A substitutional Ti impurity at the Se site (site 1 of 2) in γ-GaSe in R3m (1 of 14 replaced) was studied in HSE, where its calculated widest gap near the Fermi level equals 1.302 eV and its calculated gap between filled and empty levels equals 1.302 eV. Measurements on undoped GaSe (R3m) find a band gap of 2.0 eV.
Within GGA-PBEsol, a substitutional Ni impurity at the Rh site in ScHfRhZn in F-43m (1 of 8 replaced) is found to have a density of states within about 0.4 eV of the Fermi level of 0.716 states/eV per atom.
BaZn2Al5 in Immm was studied in GGA-PBEsol, where its lowest optical phonon at the zone centre (negative if imaginary) equals 78.81 cm⁻¹.
Within r²SCAN, YbAgIn2 in Cmcm is found to have a shear modulus (Hill average) of 31.49 GPa, a Young's modulus (Hill average) of 80.50 GPa, a Poisson's ratio (Hill average) of 0.278, a longitudinal speed of sound in a polycrystal of 3.373 km/s, a transverse speed of sound in a polycrystal of 1.870 km/s and an elastic Debye temperature of 216.4 K.
Within vdW-DF2, the (001) surface of Zr8CN2 in C2/m (4.9 Å film) (remark: doubtful: it includes the strain energy of another functional's geometry) is found to have a surface energy of 1.5 J/m².
Ni3AuZn2 in P4/mmm was studied in optPBE-vdW, where its density of states within about 0.2 eV of the Fermi level equals 0.442 states/eV per atom.
Within r²SCAN, Ni3AuSb8(0001) surface in R-3 (3.6-Å-thick slab) (remark: doubtful) is found to have a density of states within about 0.2 eV of the Fermi level of 0.478 states/eV per atom.
Within PET-OMat-S (machine-learned potential), Co5Pd2 in C2/m is found to have a lowest optical phonon at the zone centre (negative if imaginary) of 101.4 cm⁻¹.
Within HSE, Co substituting for Ta in beta-TaNO in P21/c (1 in 8) is found to have a lattice constant a of 4.985 Å, a lattice constant b of 4.964 Å, a lattice constant c of 5.124 Å, a mean distance from the doped site to its 7 nearest neighbours of 2.009 Å and a change in volume per atom of -1.904 %.
Within GGA-PBEsol, CaMgCu(10-10) surface in P-62m (13.0-Å-thick slab) is found to have a surface energy of 0.9 J/m².
InSb-I was studied in GGA-PBEsol, where its volume equals 35 Å³ per atom. Measurements on InSb (F-43m) find a volume of 34.12 Å³/atom (diffraction).
Within r2SCAN+SOC, a neutral native Sn interstitial in CaLaInSn in F-43m (32-atom supercell, referenced to the pure elements) (remark: doubtful) is found to have a formation energy of 1.0 eV.
RhCoAl2 in Fm-3m was studied in SevenNet-l3i5 (machine-learned potential), where its formation energy equals -0.9 eV per atom.
YSeO3F(001) surface in P21/c (7.0-Å-thick slab) was studied in LDA, where its calculated band gap equals 4.5 eV.
Within rVV10, a neutral Se vacancy (site 1 of 3) in Ga8Se3S5 in P1 (32-atom supercell, referenced to the pure elements) is found to have a formation energy of 2.4 eV.
The (100) surface of LaPtAuSi2 in P4/nmm (12.9 Å film) was studied in r²SCAN, where its work function equals 4.1 eV.
Cr4AlTe8(001) surface in F-43m (11.1-Å-thick slab) was studied in MACE-MPA-0 (machine-learned potential), where its surface energy equals 0.2 J/m².
Within GGA-PBEsol, La4Au3Ag in Pm is found to have a density of states within about 0.4 eV of the Fermi level of 0.887 states/eV per atom.
PtGeSb in P21/c was studied in GGA-PBEsol, where its volume equals 20 Å³ per atom.
A neutral Os vacancy in Li4OsH6 in R-3c (44-atom supercell) was studied in LAK, where its net spin moment of the cell equals 2 μB and its largest spin moment on one atom equals 0.841 μB.
Within HSE, CaMg2Al2N4 in Cm is found to have a median energy of the optical transitions of 8.618 eV.
Sc2AlSi2(100) surface in P4/mbm (16.4-Å-thick slab) was studied in BLYP (remark: doubtful: it includes the strain energy of another functional's geometry), where its surface energy equals 1.1 J/m².
KAuCdS2(010) surface in P2/c (5.3-Å-thick slab) was studied in SCAN+rVV10 (remark: doubtful: it includes the strain energy of another functional's geometry), where its surface energy equals 0.6 J/m².
Within r2SCAN+D3(BJ), Ba4GaTaO8 in Cmmm is found to have a calculated widest gap near the Fermi level of 3.782 eV and a calculated gap between filled and empty levels of 3.782 eV.
A substitutional Si impurity at the Ga site (site 1 of 3) in Sr2Cu3Ga4Ge in P-4m2 (25% Si-doped) was studied in HISS, where its density of states within about 0.4 eV of the Fermi level equals 0.249 states/eV per atom.
Within rev-vdW-DF2, Mg2Al2S3Te2 in P-3m1 (remark: doubtful: it includes the strain energy of another functional's geometry) is found to have a formation energy of -1.1 eV per atom.
Within WC, a neutral N vacancy (next to 4 W) in Ta2W3MoN6 in P3m1 (48-atom cell, from the pure elements) (remark: doubtful: it includes the strain energy of another functional's geometry) is found to have a formation energy of 1.8 eV.
Ni2MnIn in Fm-3m was studied in GGA-PBEsol, where its net magnetic moment equals 1.0 μB per atom. Measurements on it find a saturation moment per atom of 1.1 μB (powder, ground-state spontaneous magnetisation).
The (110) surface of In2TeS in Pmn21 (6.3 Å film) was studied in r²SCAN, where its surface energy equals 0.1 J/m².
Within LDA, InAl3BAs5(11-20) surface in R3m (5.9-Å-thick slab) is found to have an electron affinity of 4.8 eV.
Within PET-OMAD-S (machine-learned potential), Pt6Zn8Al in R-3 is found to have a lowest optical phonon at the zone centre (negative if imaginary) of 34.34 cm⁻¹.
Within OFR2, Ti3FeRh2 in P4/mmm (remark: doubtful: it includes the strain energy of another functional's geometry) is found to have a formation energy of -0.6 eV per atom.